Compound & Space group & Case & measured & Theory & Result \\
\hline
Cu$_{2}$TlSbS$_{4}$ & Ama2 & temperature: 300 & - & DFT-r2SCAN & lattice contribution to the c-axis thermal conductivity at 300 K from Boltzmann transport theory at the r2SCAN level 0.58 W m-1 K-1 \\
Pd$_{2}$Zn$_{7}$MgO$_{10}$ & P$\bar{4}$m2 & temperature: 300, grain: 20 & - & DFT-r2SCAN & lattice contribution to the c-axis thermal conductivity at 300 K from Boltzmann transport theory at the r2SCAN level 12.40 W m-1 K-1 \\
Mo$_{5}$TaHgY$_{9}$O$_{32}$ & P2 & temperature: 300 & - & DFT-r2SCAN & lattice contribution to the c-axis thermal conductivity at 300 K from Boltzmann transport theory at the r2SCAN level 1.71 W m-1 K-1 \\
GaMgLuO$_{4}$ & R3m & temperature: 300 & - & DFT-r2SCAN & lattice contribution to the c-axis thermal conductivity at 300 K from Boltzmann transport theory at the r2SCAN level 14.54 W m-1 K-1 \\
Ge9Si & I-4m2 & temperature: 300 & - & DFT-r2SCAN & lattice contribution to the c-axis thermal conductivity at 300 K from Boltzmann transport theory at the r2SCAN level 29.37 W m-1 K-1 \\
IrCoTi$_{2}$Li$_{2}$Si$_{2}$ & I$\bar{4}$2d & temperature: 300 & - & DFT-r2SCAN & lattice contribution to the c-axis thermal conductivity at 300 K from Boltzmann transport theory at the r2SCAN level 11.59 W m-1 K-1 \\
MgTe & F-43m & temperature: 300 & - & r2SCAN+rVV10 & lattice contribution to the c-axis thermal conductivity at 300 K from Boltzmann transport theory at the r2SCAN level 15.37 W m-1 K-1 \\
Zn$_{2}$HgCu$_{2}$Si$_{2}$Te$_{8}$ & P$\bar{4}$ & temperature: 300 & - & DFT-r2SCAN & lattice contribution to the c-axis thermal conductivity at 300 K from Boltzmann transport theory at the r2SCAN level 1.30 W m-1 K-1 \\
BeZn$_{3}$S$_{4}$ & Pmn2$_{1}$ & temperature: 300 & - & DFT-r2SCAN & lattice contribution to the c-axis thermal conductivity at 300 K from Boltzmann transport theory at the r2SCAN level 17.39 W m-1 K-1; r2SCAN isotope effect P = (κ$_{pure}$ − κ$_{nat}$)/κ$_{nat}$ on the lattice thermal conductivity at 300 K 5.3 % \\
ZnMgBr$_{4}$ & I4$_{1}$cd & temperature: 300 & - & DFT-r2SCAN & lattice contribution to the c-axis thermal conductivity at 300 K from Boltzmann transport theory at the r2SCAN level 0.32 W m-1 K-1 \\
MgGa2SiP4 & I-42m & temperature: 300 & - & DFT-r2SCAN & lattice contribution to the c-axis thermal conductivity at 300 K from Boltzmann transport theory at the r2SCAN level 27.34 W m-1 K-1 \\
CuLiAsP$_{3}$ & P2$_{1}$ & temperature: 300 & - & r2SCAN+rVV10 & lattice contribution to the c-axis thermal conductivity at 300 K from Boltzmann transport theory at the r2SCAN level 5.15 W m-1 K-1 \\
LiLaAlSbO6 & P312 & temperature: 300, grain: 20 & - & DFT-r2SCAN & lattice contribution to the c-axis thermal conductivity at 300 K from Boltzmann transport theory at the r2SCAN level 4.46 W m-1 K-1 \\
ThMg$_{4}$S$_{6}$ & Cmcm & temperature: 300 & - & DFT-r2SCAN & lattice contribution to the c-axis thermal conductivity at 300 K from Boltzmann transport theory at the r2SCAN level 1.87 W m-1 K-1 \\
ScAgBaTe$_{3}$ & Pnma & temperature: 300 & - & DFT-r2SCAN & lattice contribution to the c-axis thermal conductivity at 300 K from Boltzmann transport theory at the r2SCAN level 0.79 W m-1 K-1 \\
Ge$_{2}$SiO$_{6}$ & P4$_{2}$/mnm & temperature: 300, grain: 20 & - & DFT-r2SCAN & lattice contribution to the c-axis thermal conductivity at 300 K from Boltzmann transport theory at the r2SCAN level 42.39 W m-1 K-1 \\
Au$_{2}$SbAsTe$_{2}$ & P2$_{1}$/c & temperature: 300 & - & r2SCAN+rVV10 & lattice contribution to the c-axis thermal conductivity at 300 K from Boltzmann transport theory at the r2SCAN level 3.30 W m-1 K-1 \\
Sn$_{6}$Zn$_{7}$K$_{4}$Sb$_{10}$ & R3c & temperature: 300 & - & DFT-r2SCAN & lattice contribution to the c-axis thermal conductivity at 300 K from Boltzmann transport theory at the r2SCAN level 0.47 W m-1 K-1 \\
ReSnO$_{3}$ & R$\bar{3}$ & temperature: 300 & - & r2SCAN+rVV10 & lattice contribution to the c-axis thermal conductivity at 300 K from Boltzmann transport theory at the r2SCAN level 3.24 W m-1 K-1 \\
Sc$_{2}$SeS$_{2}$ & Immm & temperature: 300, grain: 20 & - & r2SCAN+rVV10 & lattice contribution to the c-axis thermal conductivity at 300 K from Boltzmann transport theory at the r2SCAN level 7.64 W m-1 K-1 \\
CdMg$_{3}$Sb$_{8}$ & C222 & temperature: 300 & - & r2SCAN+rVV10 & lattice contribution to the c-axis thermal conductivity at 300 K from Boltzmann transport theory at the r2SCAN level 2.61 W m-1 K-1 \\
Cu$_{2}$SiTe$_{3}$ & Pnnm & temperature: 300 & - & DFT-r2SCAN & lattice contribution to the c-axis thermal conductivity at 300 K from Boltzmann transport theory at the r2SCAN level 2.06 W m-1 K-1 \\
Li3La6ZnIn3Se16 & R3c & temperature: 300 & - & DFT-r2SCAN & lattice contribution to the c-axis thermal conductivity at 300 K from Boltzmann transport theory at the r2SCAN level 1.04 W m-1 K-1 \\
Sn$_{2}$In$_{4}$Cd$_{2}$AsP$_{7}$ & Cm & temperature: 300 & - & r2SCAN+rVV10 & lattice contribution to the c-axis thermal conductivity at 300 K from Boltzmann transport theory at the r2SCAN level 19.76 W m-1 K-1 \\
HfPbSe$_{3}$ & Pnma & temperature: 300 & - & r2SCAN+rVV10 & lattice contribution to the c-axis thermal conductivity at 300 K from Boltzmann transport theory at the r2SCAN level 0.50 W m-1 K-1 \\
ErIrBe4 & F-43m, #216 & temperature: 300 & - & DFT-r2SCAN & lattice contribution to the c-axis thermal conductivity at 300 K from Boltzmann transport theory at the r2SCAN level 4.63 W m-1 K-1 \\
Sn$_{3}$O$_{4}$ & P4$_{2}$/mbc & temperature: 300 & - & DFT-r2SCAN & lattice contribution to the c-axis thermal conductivity at 300 K from Boltzmann transport theory at the r2SCAN level 10.67 W m-1 K-1 \\
RhYTe & F$\bar{4}$3m & temperature: 300 & - & r2SCAN+rVV10 & lattice contribution to the c-axis thermal conductivity at 300 K from Boltzmann transport theory at the r2SCAN level 7.91 W m-1 K-1 \\
Be$_{6}$Ge$_{2}$SiO$_{12}$ & P$\bar{1}$ & temperature: 300 & - & DFT-r2SCAN & lattice contribution to the c-axis thermal conductivity at 300 K from Boltzmann transport theory at the r2SCAN level 31.65 W m-1 K-1 \\
KBaBiUO7 & Imma & temperature: 300 & - & DFT-r2SCAN & lattice contribution to the c-axis thermal conductivity at 300 K from Boltzmann transport theory at the r2SCAN level 1.35 W m-1 K-1 \\
ZnGa4ON4 & R3m & temperature: 300, grain: 20 & - & DFT-r2SCAN & lattice contribution to the c-axis thermal conductivity at 300 K from Boltzmann transport theory at the r2SCAN level 47.97 W m-1 K-1 \\
Ga$_{3}$InN$_{4}$ & P6$_{3}$mc & temperature: 300 & In0.25Ga0.75N (alloy, P63mc): thermal conductivity 2.8 W/(m K) (film, 608 nm, 295 K, time-domain thermoreflectance) & DFT-r2SCAN & lattice contribution to the c-axis thermal conductivity at 300 K from Boltzmann transport theory at the r2SCAN level 88.00 W m-1 K-1 \\